DFT results

r²SCAN+rVV10 gives CaMgZnP2 [P3m1, No. 156] (temperature: 300) a largest eigenvalue of κ_lat (r2SCAN, phonon BTE, T = 300 K) of 4.90 W m⁻¹ K⁻¹, a κ_L (avg., isotopically pure, 300 K, r2SCAN-BTE) of 4.57 W m⁻¹ K⁻¹, a Γ_4ph/Γ_total of heat-carrying phonons at room temperature (r2SCAN, BTE) of 5.1 %, a thermal-conductivity-weighted median phonon mean free path at room temperature from r2SCAN BTE calculations of 31.9 nm, a r2SCAN phonon thermal conductivity in the a direction at room temperature from Boltzmann transport theory of 4.90 W m⁻¹ K⁻¹ and a κ_ph(300 K) parallel to b from the Peierls–Boltzmann equation at the r²SCAN level of 4.90 W m⁻¹ K⁻¹.
r2SCAN predicts that LiCaP [Pnma] has a largest eigenvalue of κ_lat (r2SCAN, phonon BTE, T = 300 K) of 5.76 W m⁻¹ K⁻¹.
r2SCAN gives RbCuPdSe5 [P21/m, No. 11] a largest eigenvalue of κ_lat (r2SCAN, phonon BTE, T = 300 K) of 1.31 W m⁻¹ K⁻¹.
r2SCAN gives BaGeTeO6 [P312, No. 149] (temperature: 300) a largest eigenvalue of κ_lat (r2SCAN, phonon BTE, T = 300 K) of 10.12 W m⁻¹ K⁻¹, a κ_L (avg., isotopically pure, 300 K, r2SCAN-BTE) of 8.44 W m⁻¹ K⁻¹, a Γ_4ph/Γ_total of heat-carrying phonons at room temperature (r2SCAN, BTE) of 5.5 %, a thermal-conductivity-weighted median phonon mean free path at room temperature from r2SCAN BTE calculations of 27.2 nm, a r2SCAN phonon thermal conductivity in the a direction at room temperature from Boltzmann transport theory of 10.12 W m⁻¹ K⁻¹ and a κ_ph(300 K) parallel to b from the Peierls–Boltzmann equation at the r²SCAN level of 10.12 W m⁻¹ K⁻¹.
r2SCAN predicts that Zn2PN3 [Cmc21] has a largest eigenvalue of κ_lat (r2SCAN, phonon BTE, T = 300 K) of 33.76 W m⁻¹ K⁻¹ and a lattice thermal conductivity enhancement on isotopic purification at room temperature (r2SCAN) of 4.73 %.
r2SCAN predicts that Cu2Al2SeS3 [C2] has a largest eigenvalue of κ_lat (r2SCAN, phonon BTE, T = 300 K) of 6.30 W m⁻¹ K⁻¹.
r2SCAN predicts that GaN has a largest eigenvalue of κ_lat (r2SCAN, phonon BTE, T = 300 K) of 231.70 W m⁻¹ K⁻¹.
r2SCAN predicts that ordered Mg0.4Zn0.6Se0.2S0.8 [I-4m2, No. 119] has a largest eigenvalue of κ_lat (r2SCAN, phonon BTE, T = 300 K) of 15.84 W m⁻¹ K⁻¹.
r2SCAN predicts that ordered Ga0.5Al0.5As0.5P0.5 [R3m, No. 160] (temperature: 300) has a largest eigenvalue of κ_lat (r2SCAN, phonon BTE, T = 300 K) of 51.69 W m⁻¹ K⁻¹, a κ_L (avg., isotopically pure, 300 K, r2SCAN-BTE) of 48.37 W m⁻¹ K⁻¹, a Γ_4ph/Γ_total of heat-carrying phonons at room temperature (r2SCAN, BTE) of 8.3 %, a thermal-conductivity-weighted median phonon mean free path at room temperature from r2SCAN BTE calculations of 179.1 nm, a r2SCAN phonon thermal conductivity in the a direction at room temperature from Boltzmann transport theory of 51.69 W m⁻¹ K⁻¹ and a κ_ph(300 K) parallel to b from the Peierls–Boltzmann equation at the r²SCAN level of 51.69 W m⁻¹ K⁻¹.
r2SCAN gives TiGe2O6 [P42/mnm, No. 136] a largest eigenvalue of κ_lat (r2SCAN, phonon BTE, T = 300 K) of 20.10 W m⁻¹ K⁻¹.
r2SCAN gives Cu2SiSe3 [Cc, No. 9] a largest eigenvalue of κ_lat (r2SCAN, phonon BTE, T = 300 K) of 3.87 W m⁻¹ K⁻¹.
r2SCAN gives EuAl2S4 [Fddd, No. 70] (temperature: 300) (remark: without scattering by spins) a largest eigenvalue of κ_lat (r2SCAN, phonon BTE, T = 300 K) of 3.79 W m⁻¹ K⁻¹, a κ_L (avg., isotopically pure, 300 K, r2SCAN-BTE) of 2.90 W m⁻¹ K⁻¹, a r2SCAN phonon thermal conductivity in the a direction at room temperature from Boltzmann transport theory of 3.79 W m⁻¹ K⁻¹, a κ_ph(300 K) parallel to b from the Peierls–Boltzmann equation at the r²SCAN level of 1.97 W m⁻¹ K⁻¹ and a lattice thermal conductivity along [001] at room temperature obtained by solving the BTE with r2SCAN force constants of 2.90 W m⁻¹ K⁻¹.
r2SCAN predicts that Ca5P8 [C2/m] has a largest eigenvalue of κ_lat (r2SCAN, phonon BTE, T = 300 K) of 5.88 W m⁻¹ K⁻¹ and a fraction of bulk lattice thermal conductivity retained at a grain size of 50 nm at room temperature (r2SCAN) of 60.2 %.
r²SCAN+rVV10 predicts that CsAgTe3 [C2/c, No. 15] has a largest eigenvalue of κ_lat (r2SCAN, phonon BTE, T = 300 K) of 0.44 W m⁻¹ K⁻¹.
r²SCAN+rVV10 predicts that chalcopyrite AgGaS2 [I-42d] has a largest eigenvalue of κ_lat (r2SCAN, phonon BTE, T = 300 K) of 0.98 W m⁻¹ K⁻¹.
r2SCAN gives Mg2ZnBN3 [P63/mmc] a largest eigenvalue of κ_lat (r2SCAN, phonon BTE, T = 300 K) of 38.31 W m⁻¹ K⁻¹.
r2SCAN predicts that orthorhombic BiTaO4 has a largest eigenvalue of κ_lat (r2SCAN, phonon BTE, T = 300 K) of 4.24 W m⁻¹ K⁻¹.
r2SCAN gives HgBeSe2 [I-42d, No. 122] a largest eigenvalue of κ_lat (r2SCAN, phonon BTE, T = 300 K) of 1.52 W m⁻¹ K⁻¹.
r2SCAN gives SrSeO4 [P21/c, No. 14] a largest eigenvalue of κ_lat (r2SCAN, phonon BTE, T = 300 K) of 1.73 W m⁻¹ K⁻¹.
r2SCAN gives Cu2MgIn2S5 [Cm, No. 8] a largest eigenvalue of κ_lat (r2SCAN, phonon BTE, T = 300 K) of 6.35 W m⁻¹ K⁻¹ and a lattice thermal conductivity enhancement on isotopic purification at room temperature (r2SCAN) of 0.45 %.
r2SCAN predicts that Bi2In4S9 [P-3c1, No. 165] has a largest eigenvalue of κ_lat (r2SCAN, phonon BTE, T = 300 K) of 2.01 W m⁻¹ K⁻¹.
r2SCAN predicts that CaWO4 [I41/a, No. 88] has a largest eigenvalue of κ_lat (r2SCAN, phonon BTE, T = 300 K) of 2.92 W m⁻¹ K⁻¹ and a lattice thermal conductivity enhancement on isotopic purification at room temperature (r2SCAN) of 0.36 %.
r2SCAN gives ordered Cd0.5Zn0.5GeP2 [P21212, No. 18] (temperature: 300) a largest eigenvalue of κ_lat (r2SCAN, phonon BTE, T = 300 K) of 15.61 W m⁻¹ K⁻¹, a κ_L (avg., isotopically pure, 300 K, r2SCAN-BTE) of 15.66 W m⁻¹ K⁻¹, a Γ_4ph/Γ_total of heat-carrying phonons at room temperature (r2SCAN, BTE) of 7.5 %, a thermal-conductivity-weighted median phonon mean free path at room temperature from r2SCAN BTE calculations of 431.8 nm, a r2SCAN phonon thermal conductivity in the a direction at room temperature from Boltzmann transport theory of 15.61 W m⁻¹ K⁻¹ and a κ_ph(300 K) parallel to b from the Peierls–Boltzmann equation at the r²SCAN level of 14.66 W m⁻¹ K⁻¹.
r2SCAN predicts that Y2FeCrO6 [P21/c, No. 14] (temperature: 300) (remark: without scattering by spins) has a largest eigenvalue of κ_lat (r2SCAN, phonon BTE, T = 300 K) of 6.83 W m⁻¹ K⁻¹, a κ_L (avg., isotopically pure, 300 K, r2SCAN-BTE) of 6.57 W m⁻¹ K⁻¹, a r2SCAN phonon thermal conductivity in the a direction at room temperature from Boltzmann transport theory of 6.26 W m⁻¹ K⁻¹, a κ_ph(300 K) parallel to b from the Peierls–Boltzmann equation at the r²SCAN level of 6.83 W m⁻¹ K⁻¹ and a lattice thermal conductivity along [001] at room temperature obtained by solving the BTE with r2SCAN force constants of 6.60 W m⁻¹ K⁻¹.
r2SCAN predicts that Cs2PtC2 [P-3m1] has a largest eigenvalue of κ_lat (r2SCAN, phonon BTE, T = 300 K) of 15.45 W m⁻¹ K⁻¹ and a fraction of bulk lattice thermal conductivity retained at a grain size of 50 nm at room temperature (r2SCAN) of 74.1 %.
r2SCAN predicts that icosahedral boron arsenide (B6As) has a largest eigenvalue of κ_lat (r2SCAN, phonon BTE, T = 300 K) of 147.90 W m⁻¹ K⁻¹ and a lattice thermal conductivity enhancement on isotopic purification at room temperature (r2SCAN) of 8.0 %.
r²SCAN+rVV10 gives chalcopyrite-type ZnSnSb2 (temperature: 300) a largest eigenvalue of κ_lat (r2SCAN, phonon BTE, T = 300 K) of 12.62 W m⁻¹ K⁻¹, a κ_L (avg., isotopically pure, 300 K, r2SCAN-BTE) of 12.67 W m⁻¹ K⁻¹, a Γ_4ph/Γ_total of heat-carrying phonons at room temperature (r2SCAN, BTE) of 15.3 %, a thermal-conductivity-weighted median phonon mean free path at room temperature from r2SCAN BTE calculations of 187.4 nm, a r2SCAN phonon thermal conductivity in the a direction at room temperature from Boltzmann transport theory of 12.62 W m⁻¹ K⁻¹ and a κ_ph(300 K) parallel to b from the Peierls–Boltzmann equation at the r²SCAN level of 12.62 W m⁻¹ K⁻¹. Experimentally, it has a thermal conductivity of 4.1 W/(m K) (polycrystal, 85% dense, 295 K, less the electrons' part, laser flash).
r2SCAN gives La2Mo3O12 [C2/c] a largest eigenvalue of κ_lat (r2SCAN, phonon BTE, T = 300 K) of 1.68 W m⁻¹ K⁻¹.
r2SCAN predicts that CaPt3O6 [Cmmm, No. 65] has a largest eigenvalue of κ_lat (r2SCAN, phonon BTE, T = 300 K) of 51.61 W m⁻¹ K⁻¹.
r2SCAN gives Sr6MgSn(BO3)6 [R-3, No. 148] a largest eigenvalue of κ_lat (r2SCAN, phonon BTE, T = 300 K) of 2.65 W m⁻¹ K⁻¹.
r2SCAN gives Ca6Sn2NF [Fm-3m, No. 225] a largest eigenvalue of κ_lat (r2SCAN, phonon BTE, T = 300 K) of 3.48 W m⁻¹ K⁻¹.
r2SCAN gives CuGeAsS [Pca21, No. 29] (temperature: 300) a largest eigenvalue of κ_lat (r2SCAN, phonon BTE, T = 300 K) of 9.23 W m⁻¹ K⁻¹, a κ_L (avg., isotopically pure, 300 K, r2SCAN-BTE) of 8.98 W m⁻¹ K⁻¹, a Γ_4ph/Γ_total of heat-carrying phonons at room temperature (r2SCAN, BTE) of 10.8 %, a thermal-conductivity-weighted median phonon mean free path at room temperature from r2SCAN BTE calculations of 141.5 nm, a r2SCAN phonon thermal conductivity in the a direction at room temperature from Boltzmann transport theory of 9.06 W m⁻¹ K⁻¹ and a κ_ph(300 K) parallel to b from the Peierls–Boltzmann equation at the r²SCAN level of 8.36 W m⁻¹ K⁻¹.